1. NaLiNb2O6 in R3: WC formation energy -2.66 eV/atom
2. NbWSe3Te in P3m1: r2SCAN+rVV10 density of states within about 0.2 eV of the Fermi level 0.541 states/eV per atom
3. cubic SrF2 in Fm-3m: PBEsol+D3(BJ) volume 15.7 Å³/atom; vs observed: volume = 16.26 Å³/atom (diffraction)
4. Ti2Se3Te in P3m1: PBE+rVV10L formation energy -0.90 eV/atom
5. SiP, sheet, -1% biaxial strain in its plane: HSE06@PBE electron affinity 3.57 eV
6. spinel MgGa2O4 in Fd-3m, at 1.5 GPa: DFT (PBEsol) theoretical band gap 3.33 eV
7. GaAl2NP2 in P3m1: PET-MAD-S 1.6 (machine-learned potential) elastic constant C44 52.35 GPa
8. Y2Sc3N5 in C2/m, -0.75% (001) biaxial strain: PET-MAD-S 1.6 (machine-learned potential) energy relative to the unstrained cell 1.776 meV/atom, mean in-plane stress, positive in tension -3.049 GPa
9. Co2GaAl in P4/mmm, +2% (110) biaxial strain: AM05 (remark: without LO-TO splitting) highest zone-center phonon frequency 357 cm-1
10. Re2SSe3 in P3m1: rev-vdW-DF2 density of states within about 0.2 eV of the Fermi level 0.720 states/eV per atom
11. Sn3Si5C4Ge4 in P3m1: MS2 density of states within about 0.4 eV of the Fermi level 0.132 states/eV per atom
12. AlB7N8 in Imm2: GFN1-xTB (tight binding) (remark: doubtful: it relaxed to a cell whose proportions differ from the given one's by over 8%) mean electron effective mass 1.27 m_e
13. LaB12Pb in P4/mmm, -1% (001) biaxial strain: DFT (PBEsol) density of states within about 0.4 eV of the Fermi level 0.091 states/eV per atom, energy relative to the unstrained cell 3.189 meV/atom, mean in-plane stress, positive in tension -4.887 GPa
14. AuCuO4Cl2, isolated sheet: DFT (PBEsol) electron affinity 5.59 eV
15. CrNiFe4O8 in Imm2: PBE+U largest spin moment on one atom 4.270 μB
16. AgCuN in P63/mmc, relaxed from P63mc: DFT (PBEsol) density 8.229 g/cm³, mean distance to the nearest neighbour 2.175 Å, lattice constant a 3.246 Å, lattice constant c 8.201 Å, shortest distance from Ag to another atom 2.778 Å
17. Co3PtNi3 in R3m: DFT (PBE) net magnetic moment 1.02 μB/atom
18. CdHgAsI in R3m: DFT (PBE) volume 37.6 Å³/atom
19. HfTa2C2Si in P-3m1: DFT (PBE) (remark: doubtful: it includes the strain energy of another functional's geometry) formation energy -0.61 eV/atom
20. GeSi2O6 in C222, uniaxial [001] strain of +2%: DFT (PBEsol) (remark: doubtful) hole mass (harmonic mean over directions) 2.634 m_e
21. Li5TaO5 in C2/m, +1.6% axial strain along [100] at fixed cross-section: optB88-vdW energy relative to the unstrained cell 1.272 meV/atom, uniaxial stress, positive in tension 2.499 GPa
22. Ge2SSe, isolated sheet, biaxial in-plane strain ε = +0.5%: DFT (PBE) (remark: doubtful: it relaxed to a cell whose proportions differ from the given one's by over 8%) energy relative to the unstrained cell 0.314 meV/atom, mean in-plane stress, positive in tension 0.234 N/m
23. CdZn3SeTe3 in Pmm2: DFT (PBEsol) volume 28.0 Å³/atom
24. Al3In in I4/mmm, -1% (001) biaxial strain: DFT-LDA (remark: doubtful: the k-mesh, or the interpolation on it, may be too coarse; without LO-TO splitting) highest zone-center phonon frequency 250 cm-1
25. BaCuB2O5 in C2, +3% biaxial strain in the (001) plane: PET-OMat-S (machine-learned potential) energy relative to the unstrained cell 8.591 meV/atom, mean in-plane stress, positive in tension 3.369 GPa
26. Zn2SnGeO6 in R3: DFT (PBE) elastic constant C33 262.6 GPa, elastic constant C44 73.94 GPa, Poisson's ratio (Hill average) 0.301, longitudinal speed of sound in a polycrystal 6.705 km/s, transverse speed of sound in a polycrystal 3.576 km/s, elastic Debye temperature 538.0 K
27. Ni2Ge in P63/mmc, -1% biaxial strain in the (0001) plane: WC volume 11.4 Å³/atom
28. Ti2Sn in P63/mmc, 5 GPa: DFT (PBEsol) volume 17.0 Å³/atom; vs observed: Ti2Sn (P63/mmc) at ambient pressure: volume = 17.81 Å³/atom (diffraction)
29. TiMoRh3Co3 in P4mm: PET-OMat-S (machine-learned potential) volume 12.9 Å³/atom
30. SnSi2CGe2 in Imm2: DFT (PBE) volume 19.9 Å³/atom
31. tetragonal BiOCl in P4/nmm, +3% uniaxial strain along [110]: PBE+D3(BJ) (remark: without LO-TO splitting) highest zone-center phonon frequency 453 cm-1
32. t-ZrO2: GW (G0W0 from LDA) theoretical smallest direct gap 5.780 eV; vs observed: ZrO2 (tetragonal, P42/nmc): smallest direct gap = 5.87 eV (film, nanostructure, 5 nm layers in Al2O3 nanolaminate, Al2O3 absorption subtracted, optical transmission and reflection)